DFT results

Calculations on 2H-AuAlO2 (space group P6_3/mmc) (+0.5% biaxial strain in the (0001) plane) with SevenNet-0 (machine-learned potential) yield an atomic volume of 12 A^3/atom.

Calculations on NiPtSe2 (nickel platinum selenide) (space group P-3m1) with MACE-MPA-0 (machine-learned potential) yield an atomic volume of 18 A^3/atom.

With Tersoff (force field), we obtain for SiO2 (silica) (space group P6_222) (+1.2% biaxial strain in the (10-10) plane) an atomic volume of 14 A^3/atom. When unstrained SiO2 (P6222) is measured, the volume is 13.23 Å³/atom (diffraction).

With r2SCAN, we obtain for Ta3VN4O4 (space group Cm) (-1.5% uniaxial strain along [010]) an atomic volume of 13 A^3/atom.

With SevenNet-0 (machine-learned potential), we obtain for NbCr2MoN4 (space group Pmm2) an atomic volume of 10 A^3/atom.

With PBE, we obtain for Li2TaNbO6 (lithium tantalum niobium oxide) (space group P4/mmm) an atomic volume of 12 A^3/atom.

With PBE, we obtain for Ag2Tl2AsCl (space group Pmn2_1) (-1% uniaxial strain along [001]) an atomic volume of 29 A^3/atom.

Calculations on LuTaSe4 (space group P-4m2) with PBE yield an atomic volume of 24 A^3/atom.

With PBE, we obtain for wurtzite indium nitride (space group P6_3mc) (-1.5% biaxial strain in the (10-10) plane) an atomic volume of 16 A^3/atom. As measured, unstrained InN (P63mc) has a volume of 15.39 Å³/atom (diffraction).

Calculations on Sc (scandium) (space group R-3m) (-1% biaxial strain in the (0001) plane) with PET-MAD-S 1.6 (machine-learned potential) yield an atomic volume of 25 A^3/atom. Experimentally, unstrained Sc (P63/mmc) has a volume of 24.81 Å³/atom (diffraction).

With r2SCAN, we obtain for Pd2Si (palladium silicide) (space group Fm-3m) an atomic volume of 15 A^3/atom. In the lab, Pd2Si (P-62m) shows a volume of 13.94 Å³/atom (diffraction).

With r²SCAN+rVV10, we obtain for CdSnSe2 (cadmium tin selenide) (space group P-6m2) (at 1.5 GPa) an atomic volume of 32 A^3/atom.

Calculations on WTiO4 (space group Pmn21) with MACE-MPA-0 (machine-learned potential) (remark: doubtful: it relaxed to a cell whose proportions differ from the given one's by over 8%) yield an atomic volume of 12 A^3/atom.

Calculations on the In-Cu-Sn compound In2CuSn3 (space group P6_3/mmc) with MACE-MPA-0 (machine-learned potential) yield an atomic volume of 26 A^3/atom.

Calculations on fluorite-type CrO2 (space group Fm-3m) with PBEsol yield an atomic volume of 8 A^3/atom. When CrO2 (P42/mnm) is measured, the volume is 9.50 Å³/atom (diffraction).

With PBE, we obtain for TiMo3CN3 (space group P3m1) (-2.25% biaxial strain in the (11-20) plane) an atomic volume of 10 A^3/atom.